DFT results

formula & symmetry & case & theory & result & observed \\
\hline
trigonal CdMg4O6Zn & P-3m1, no. 164 & -2.4% uniaxial strain along [0001], other dimensions held & hybrid DFT (HSE06) & calculated lowest direct bandgap 4.095 eV & - \\
monoclinic Cd2Mg2STe3 & Cm, no. 8 & -3.6% biaxial strain in the (001) plane & DFT (PBEsol) & average volume per atom 30 Å³/atom & - \\
tetragonal Ag2AuIn & P4mm, no. 99 & - & hybrid DFT (HSE06) & DOS near EF (about ±0.2 eV) 0.281 states/eV per atom & - \\
monoclinic AuClF2Rb & C2/m, no. 12 & - & DFT (r2SCAN) & εs 5 & - \\
monoclinic AgAu2In & C2/m, no. 12 & - & DFT (PBEsol) & ρ(300 K) 8 uOhm cm & - \\
rhombohedral Al2NP & R3m, no. 160 & -1.5% biaxial strain in the (0001) plane & N12 & average volume per atom 14 Å³/atom & - \\
TaNb2CN2 & Amm2 & - & PET-OMat-S (machine-learned potential) & enthalpy of formation -0.9 eV per atom & - \\
LaAu2Sn2 & I4/mmm & - & HSEsol & lowest optical phonon frequency at Γ (imaginary shown as negative) -37.75 cm^-1 & - \\
orthorhombic AuNb3 & Cmmm, no. 65 & - & DFT (r2SCAN) & DOS near EF (about ±0.2 eV) 0.696 states/eV per atom; mean carrier speed at the Fermi energy 4.653 10⁵ m/s; intraband plasma frequency ωp (isotropic average) 5.657 eV; direction-averaged ρλ 9.296 10⁻¹⁶ Ω m² & - \\
orthorhombic CuSi & Immm, no. 71 & - & DFT (r2SCAN) & enthalpy of formation 0.1 eV per atom & - \\
rhombohedral BaIr & R-3m, no. 166 & - & DFT (PBEsol) & average volume per atom 36 Å³/atom & - \\
hexagonal BN & - & at 2 GPa & GFN1-xTB (tight binding) & average volume per atom 8 Å³/atom & BN (P63/mmc) at ambient pressure: volume 9.04 Å³/atom (diffraction) \\
orthorhombic Al2InMg3Y6 & Immm, no. 71 & - & WC & DOS near EF (about ±0.4 eV) 0.648 states/eV per atom & - \\
monoclinic BiHgOSe & C2, no. 5 & - & r2SCAN0 & calculated bandgap energy 2.4 eV & - \\
orthorhombic AuBrS2 & C222_1, no. 20 & - & PET-OMat-S+D3(BJ) (machine-learned potential) & average volume per atom 26 Å³/atom & - \\
Ca4H5F3 & P-43m & - & DFT (LDA) & average volume per atom 12 Å³/atom & - \\